Calculations on NiSi2 (nickel disilicide) [Fm-3m, no. 225] with PET-MAD-S 1.6 (machine-learned potential) yield a cell volume per atom of 13 A^3/atom. Measurements on it find a volume of 13.17 Å³/atom (diffraction).
With PBE, we obtain for intermetallic Cu2In [P6_3/mmc, no. 194] (on the lattice of Au2In) a density of states N(E) averaged over approximately E_F ± 0.2 eV of 0.323 states/eV per atom.